How well do first-principles methods describe 3R-AgRhO2?

Lattice constant c
- calculated, DFT (PBEsol): 18.56 Å
- calculated, DFT (PBE): 18.84 Å
- lab: 18.591 Å (powder X-ray diffraction)

Band gap
- calculated, DFT (PBEsol): 0.41 eV
- calculated, evGW0: 1.28 eV
- calculated, GW (G0W0@r2SCAN): 1.45 eV
- calculated, an optimally tuned hybrid with spin-orbit coupling: 1.60 eV
- calculated, HSE06@PBE: 1.90 eV
- calculated, hybrid DFT (HSE06): 2.11 eV
- calculated, DFT (PBE): 0.48 eV
- calculated, WC: 0.40 eV
- calculated, r2SCAN+rVV10: 0.85 eV
- calculated, RPBE: 0.50 eV
- calculated, PW91: 0.50 eV
- calculated, DD-r2SCANH with spin-orbit coupling: 1.73 eV
- calculated, DFT (r2SCAN): 0.86 eV
- calculated, rSCAN: 0.81 eV
- lab: 1.7 eV (optical gap, the onset of absorption, at an unstated temperature, by diffuse reflectance, on a powder in KBr)

Lattice constant a
- calculated, DFT (PBE): 3.107 Å
- calculated, DFT (PBEsol): 3.054 Å
- lab: 3.069 Å (powder X-ray diffraction)